Simulation summary

Formula  Symmetry  Case  Method  Remark  Result  measured
Al2B4N3P3  Amm2  -  LAK  -  CBM effective mass 0.65 m_0  -
CdFeTi2O6  Pmc2_1  -  PBE+U  -  unit cell dimension a 7.617 angstrom; cell length b 5.275 angstrom; lattice constant c 5.448 angstrom  -
TiO2  P42/nmc  -  DFT (PBEsol)  doubtful  harmonic average of the effective mass of holes over crystal directions 1.125 m_0  TiO2 (anatase, I41/amd): hole mass = 0.8 m_e
Ge3Si3N8  R3  -3.6% biaxial (0001) strain at constant perpendicular cell length  PBEsol+D3  -  calculated direct gap E_g,dir 3.571 eV  -
Ru2B3  P6_3/mmc  (10-10)-plane biaxial strain: -1%  DFT (r2SCAN)  -  near-Fermi-level density of states (DOS, window half-width ≈ 0.2 eV) 0.187 states/eV per atom; strain energy per atom 4.012 meV atom⁻¹; mean in-plane stress (negative in compression) -6.976 GPa  -
T′-Sm2CuO4  I4/mmm  -  DFT (PBEsol)  -  near-Fermi-level density of states (DOS, window half-width ≈ 0.2 eV) 1.633 states/eV per atom; spin polarisation of the electronic states near the Fermi level 95.06 %; largest atomic spin magnetic moment 4.968 Bohr magnetons  ordered moment = 0.37 μB (layered cuprate, for Sm)
GeSi2  Imm2  -  DFT (LDA)  without LO-TO splitting  ω_max(Γ) 489 cm⁻¹  -
γ-indium monoselenide  -  3 GPa  HSE06@PBE  -  calculated VBM–CBM gap 1.06 eV  InSe (R3m) at ambient pressure: band gap = 1.35 eV (at an unstated temperature, from exciton peaks in transmission)
cubic perovskite lead metastannate  -  -  CHGNet 0.3.0 (machine-learned potential)  -  incompressibility 136 GPa  -
ScVSiGe  Pmc2_1  -  DFT (PBE)  doubtful: it includes the strain energy of another functional's geometry  formation energy -0.44 eV atom⁻¹  -
MnFeCo  P3m1  -  DFT (PBEsol)  -  total magnetic moment per atom 0.06 μ_B/atom  -
Cu4Ga2O7  P6_3/mmc  -  DFT (PBEsol)  -  near-Fermi-level density of states (DOS, window half-width ≈ 0.4 eV) 0.671 states/eV per atom; spin polarisation of the electronic states near the Fermi level -36.26 %; largest atomic spin magnetic moment 0.491 Bohr magnetons  -
LuTaP2Cl2  R-3m  -  HSEsol  -  calculated VBM–CBM gap 0.00 eV  -
MgZn3S4  Cm  -  PBE+D3(BJ)  -  CBM effective mass 0.19 m_0  -
BaSnS2  P2_1/c  -  DFT (PBEsol)  -  harmonic average of the effective mass of holes over crystal directions 0.401 m_0  -
Sn4CuAu3  P-3m1  (0001)-plane biaxial strain: -2%  AM05  -  density of states at the Fermi energy 0.340 states/eV per atom; strain energy per atom 8.292 meV atom⁻¹; mean in-plane stress (negative in compression) -3.178 GPa  -
CdBe3S4  P3m1  -  WC  -  atomic volume 16.5 Å³ per atom  -
LaAu  Pm-3m  -  PET-OMAD-S (machine-learned potential)  -  isotropic aggregate V_P 2.882 km s⁻¹; transverse wave speed c_T in a polycrystalline solid 1.036 km s⁻¹; Θ_D (elastic) 118.5 K  -
aluminum nitride (AlN)  F-43m  +2% biaxial (111) strain at constant perpendicular cell length  DFT (PBEsol)  -  average nearest-neighbor distance 1.908 angstrom; d_min(N–first shell) 1.908 angstrom; maximum first-shell bond length around nitrogen 1.925 angstrom  -
RhPd2  C2/m  -2.25% uniaxial strain along [100]  DFT (PBE)  -  maximum first-shell bond length around rhodium 2.808 angstrom; average lateral strain 0.784 %  -
Pt8Ge3Si5  Pm  +3% shear, axes [010] and [100]  DFT (LDA)  -  average nearest-neighbor distance 2.415 angstrom; d_min(Ge–first shell) 2.473 angstrom; maximum first-shell bond length around germanium 2.942 angstrom  -
SrMgSeTe  R3m  using the BaMgSeTe cell parameters  DFT (PBE)  -  lowest q = 0 optical phonon frequency ν_opt (minus sign if imaginary) 54.86 cm⁻¹  -
2H delafossite cuprous aluminate  -  (0001)-plane biaxial strain: -1.2%  PET-MAD-S 1.6 (machine-learned potential)  -  strain energy per atom 3.343 meV atom⁻¹; mean in-plane stress (negative in compression) -4.592 GPa  -
HfTiGe2O8  Pm  [010] axis strained uniaxially by +2.4%  DFT (PBE)  doubtful  CBM effective mass 5.26 m_0  -
Ti2Pd3  Cmcm  +3.6% shear strain between [010] and [001]  DFT (PBE)  -  near-Fermi-level density of states (DOS, window half-width ≈ 0.2 eV) 0.821 states/eV per atom  -
InGa5P3As3  Cm  -  PBEsol+D3(BJ)  -  harmonic average of the effective mass of holes over crystal directions 0.152 m_0  -
VWSe4  P-6m2  -  DFT (PBE)  doubtful: it includes the strain energy of another functional's geometry  formation energy -0.60 eV atom⁻¹  -
Pt3NiSiGe3  Pm  -  DFT (PBE)  doubtful: it includes the strain energy of another functional's geometry  formation energy -0.47 eV atom⁻¹  -
Na2ZnSiO4  Pc  -  DFT (r2SCAN)  -  unit cell dimension a 5.229 angstrom; cell length b 5.445 angstrom; lattice constant c 8.726 angstrom; ρ 3.390 g/cm3; average nearest-neighbor distance 1.834 angstrom; ∠(a, c) of the conventional cell 126.7 deg  a = 5.24 Å (diffraction, on the paper's own axes), density = 3.4 g/cm³ (single crystal)
Bi2AlFeO6  R3  [0001] axis strained uniaxially by -3%  mBJ  not the ground state  largest atomic spin magnetic moment 4.120 Bohr magnetons  -
PtPdGe2  Pmn21  at 2.5 GPa  PET-OMat-S (machine-learned potential)  -  atomic volume 16.5 Å³ per atom  -
Zn2SSe  P3m1  -  DFT (PBEsol)  -  atomic volume 20.8 Å³ per atom  -